First-principles data

A (110) slab of chalcopyrite CuInSe2 in #122 (6.1 Å thick film) was studied in HSE06, where its calculated minimum vertical band gap equals 1.958 eV. As measured, bulk CuInSe2 (I-42d) has a band gap of 1.06 eV.
Li4SrN2 in I41/amd was studied in HSE06+D3(BJ), where its calculated minimum vertical band gap equals 2.167 eV.
rhombohedral Tl2O in #166 was studied in rev-vdW-DF2, where its calculated minimum vertical band gap equals 0.573 eV.
Within r2SCAN, a (110) slab of chalcopyrite CuGaTe2 (6.5 Å thick film) is found to have a calculated minimum vertical band gap of 1.033 eV. When CuGaTe2 (I-42d) is measured, the band gap is 1.24 eV (300 K, p-type).
A two-dimensional crystal of monoclinic Y2Bi2Se3Te3 in #8 (2 monolayers) was studied in PBE0@PBE, where its calculated minimum vertical band gap equals 1.454 eV.
A (11-20) slab of rhombohedral ordered In0.4Ga0.6As in #160 (4.2 Å thick film) was studied in PBE, where its calculated minimum vertical band gap equals 1.705 eV. As measured, In0.4Ga0.6As (alloy, F-43m) has a band gap of 0.9 eV (polycrystal, direct, n-type, extrapolated to 0 K, optical absorption).
cubic BAs in F-43m was studied in HSE03, where its calculated minimum vertical band gap equals 3.930 eV. In the lab, it shows a smallest direct gap of 4.12 eV (zinc blende, 300 K, spectroscopic ellipsometry).
Within PW91, a (100) slab of orthorhombic BiSbSe3 in #62 (5.8 Å thick film) is found to have a calculated minimum vertical band gap of 1.212 eV.